{"compound": "monoclinic Nb6C5", "system": "-2.4% biaxial strain in the (001) plane", "method": "DFT-PBEsol", "lattice constant a [Å]": 5.310, "lattice constant b [Å]": 9.177, "lattice constant c [Å]": 5.498, "density [g/cm³]": 8.091, "mean distance to the nearest neighbour [Å]": 2.124, "shortest distance from C to its first shell of neighbours [Å]": 2.102, "experimental value": "Nb6C5 (C2/m): a = 5.447, b = 9.435, c = 5.447 Å (diffraction, on the paper's own axes)"}
{"compound": "Li2ZnGeO4", "space_group": "C2/m, no. 12", "method": "DFT-PBEsol", "energy of formation [eV per atom]": -1.85}
{"compound": "La2Au2GeIn", "space_group": "P3m1, no. 156", "system": "+3% uniaxial strain along [1-100]", "method": "DFT-PBE", "density of states within about 0.2 eV of the Fermi level [states/eV per atom]": 0.662, "energy relative to the unstrained cell [meV/atom]": 3.370, "uniaxial stress, positive in tension [GPa]": 1.312}
{"compound": "Ni3AlBi", "space_group": "P-6m2, no. 187", "method": "DFT-PBE", "density of states within about 0.2 eV of the Fermi level [states/eV per atom]": 0.620}
{"compound": "BaLi2Se2", "space_group": "I4/mmm, no. 139", "method": "DFT-PBE", "bulk modulus [GPa]": 37}
{"compound": "B2 ScPt", "space_group": "Pm-3m", "method": "rev-vdW-DF2", "energy of formation [eV per atom]": -1.25, "experimental value": "formation enthalpy -209.6 kJ/mol"}
{"compound": "Ag2PbP2O7", "space_group": "P-1, no. 2", "system": "-2% uniaxial strain along [100]", "method": "DFT-PBEsol", "volume [Å³ per atom]": 13.6, "experimental value": "unstrained Ag2PbP2O7 (P-1): volume 14.17 Å³/atom (diffraction)"}
{"compound": "GaAl3N4", "space_group": "P-43m", "system": "at 4 GPa", "method": "MS2", "volume [Å³ per atom]": 10.4}
{"compound": "Sr3Ni4Ga4", "space_group": "I-43m", "method": "DFT-PBE", "calculated gap between filled and empty bands at the mesh's k-points, which can be wider than the band gap (0 if under 0.1 eV) [eV]": 0.00}
{"compound": "ZrSnO4", "space_group": "C2", "method": "mBJ", "calculated band gap [eV]": 4.60}
{"compound": "Si5C3Ge2", "space_group": "Imm2, no. 44", "system": "+2% uniaxial strain along [001]", "method": "DFT-PBE", "volume [Å³ per atom]": 13.8}
{"compound": "calcite (CaCO3)", "system": "at 4 GPa", "method": "RPBE", "calculated smallest direct gap [eV]": 4.994}
{"compound": "Sn4PbSi3", "space_group": "Pmm2, no. 25", "method": "DFT-r2SCAN", "energy of formation [eV per atom]": 0.20}
{"compound": "AgIn", "space_group": "P-6m2, no. 187", "system": "+2.25% uniaxial strain along [11-20]", "method": "PET-MAD-S 1.6 (machine-learned potential)", "volume [Å³ per atom]": 20.7}
{"compound": "HfNb4N5", "space_group": "I4/mmm", "system": "+1.5% uniaxial strain along [001], other dimensions held", "method": "MACE-MPA-0 (machine-learned potential)", "energy relative to the unstrained cell [meV/atom]": 3.345, "uniaxial stress, positive in tension [GPa]": 6.213}
{"compound": "RuCo8Ni", "space_group": "P3m1, no. 156", "method": "DFT-PBEsol", "density [g/cm³]": 9.764, "mean distance to the nearest neighbour [Å]": 2.432, "lattice constant a [Å]": 2.500, "lattice constant c [Å]": 19.84, "mean distance from the Ru site to its 12 nearest neighbours [Å]": 2.517}
{"compound": "Sc2TaVO8", "space_group": "I-4, no. 82", "system": "+3% biaxial strain in the (001) plane", "method": "DFT-r2SCAN", "remark": "doubtful", "hole mass (harmonic mean over directions) [m_e]": 2.103, "energy relative to the unstrained cell [meV/atom]": 22.00}
{"compound": "Ta2AsP", "space_group": "Imm2", "system": "+1.6% biaxial strain in the (100) plane", "method": "MACE-MPA-0 (machine-learned potential)", "energy relative to the unstrained cell [meV/atom]": 9.219, "mean in-plane stress, positive in tension [GPa]": 5.446}
{"compound": "Rh3Ge", "space_group": "Pm-3m, no. 221", "method": "DFT-PBE", "elastic constant C44 [GPa]": 100.5, "Poisson's ratio (Hill average)": 0.377, "longitudinal speed of sound in a polycrystal [km/s]": 5.128, "transverse speed of sound in a polycrystal [km/s]": 2.282, "elastic Debye temperature [K]": 315.8}
{"compound": "ordered AlAs0.5Sb0.5", "space_group": "R3m, no. 160", "system": "+1.2% shear strain between [0001] and [1-100]", "method": "PET-OMat-S (machine-learned potential)", "energy relative to the unstrained cell [meV/atom]": 0.323, "shear stress [GPa]": 0.331}
{"compound": "ScInO3", "space_group": "R3c, no. 161", "system": "-4.5% biaxial strain in the (0001) plane", "method": "DFT-PBE", "calculated smallest direct gap [eV]": 2.900}
{"compound": "NbMo3Se8", "space_group": "Pmm2", "system": "-2.25% biaxial strain in the (001) plane", "method": "vdW-DF2", "remark": "doubtful", "density of states within about 0.4 eV of the Fermi level [states/eV per atom]": 0.276}
{"compound": "ordered Mg0.5Zn0.5SnO3", "space_group": "R3, no. 146", "method": "PET-OMAD-S (machine-learned potential)", "elastic constant C44 [GPa]": 50.20}
{"compound": "bütschliite K2CaC2O6", "system": "+1.5% biaxial strain in the (0001) plane", "method": "DFT-r2SCAN", "strain normal to the (0001) plane [%]": -1.810}